DFT results

tetragonal GaKPo2 in I4/mcm by HSE06 hybrid DFT => calculated least direct gap 1.23 eV, calculated band gap with spin-orbit coupling 0.42 eV, density 6.21 g/cm³, energy above competing phases -41 meV/atom
rhombohedral CdHfO3 in R3c by HSE06 hybrid DFT => calculated least direct gap 4.05 eV, calculated band gap with spin-orbit coupling 4.04 eV
monoclinic CuGaSe3Zn in Cm by HSE06 hybrid DFT => calculated least direct gap 1.16 eV, calculated band gap with spin-orbit coupling 1.13 eV, density 5.35 g/cm³, energy above competing phases 15 meV/atom
Ba2AsF in Pbca by HSE06+D3 => calculated least direct gap 2.10 eV, calculated band gap with spin-orbit coupling 1.97 eV, density 5.27 g/cm³, energy above competing phases 19 meV/atom
orthorhombic KSr2Te4Y in Cmmm by r2SCANh => calculated least direct gap 2.39 eV, calculated band gap with spin-orbit coupling 2.12 eV, density 4.61 g/cm³, energy above competing phases 9 meV/atom
tetragonal AlPS4 in P-42c by HSE06 hybrid DFT => calculated least direct gap 4.21 eV, density 1.78 g/cm³, energy above competing phases -36 meV/atom
monoclinic HfO2 in P21/c by HSE06 hybrid DFT => calculated least direct gap 5.77 eV; vs experimental value: smallest direct gap 5.61 eV (monoclinic, powder, 300 K, diffuse reflectance)
monoclinic Al2H6B3C3P5O20 in P21 by HSE06 hybrid DFT => calculated least direct gap 6.75 eV, density 2.29 g/cm³, energy above competing phases 27 meV/atom
HfZrBr8 in P2 by HSE06 hybrid DFT => calculated least direct gap 4.02 eV
trigonal HgMnO6W in P312 by r2SCAN+U => calculated least direct gap 1.86 eV
triclinic O3SiSr in P-1 by HSE06 hybrid DFT => calculated least direct gap 6.47 eV
monoclinic Be3LiMg6S14ScZn3 in Pm by HSE06 hybrid DFT => calculated least direct gap 2.98 eV
monoclinic CdGaLiMgO4 in Pc by HSE06 hybrid DFT => calculated least direct gap 3.81 eV
triclinic Ag5Cd4CuIn10Li4S24 in P1 by r2SCAN+rVV10 => calculated least direct gap 1.21 eV
fergusonite-type NdO4Ta by r2SCAN0 (remark: 4f levels left out) => calculated least direct gap 7.01 eV
cubic IrSbTe in P213 by HSE06 hybrid DFT => calculated least direct gap 1.60 eV, calculated band gap with spin-orbit coupling 1.18 eV
trigonal Br7Sb3Te in P3m1 by HSE06 hybrid DFT => calculated least direct gap 2.53 eV, calculated band gap with spin-orbit coupling 2.07 eV
SrNb2O6 in P21/c by HSE06 hybrid DFT => calculated least direct gap 4.53 eV; vs experimental value: band gap 4.18 eV (powder, UV-vis diffuse reflectance absorption edge)
tetragonal CdMg4S5 in I4/m by HSE06 hybrid DFT => calculated least direct gap 3.28 eV, calculated band gap with spin-orbit coupling 3.00 eV
CaZn4Se5 in P213 by r2SCAN+rVV10 => calculated least direct gap 2.06 eV
monoclinic CdLu5O18Sc5Si in Pc by r2SCAN0 => calculated least direct gap 5.82 eV
cubic As3BiSr3 in P213 by HSE06 hybrid DFT => calculated least direct gap 1.64 eV
KY2CuS4 in Cmcm by HSE06 hybrid DFT => calculated least direct gap 2.08 eV, calculated band gap with spin-orbit coupling 1.94 eV
orthorhombic BaIn2S4Se2Si in Fdd2 by HSE06+D3 => calculated least direct gap 3.48 eV, calculated band gap with spin-orbit coupling 3.44 eV, density 3.81 g/cm³, energy above competing phases 83 meV/atom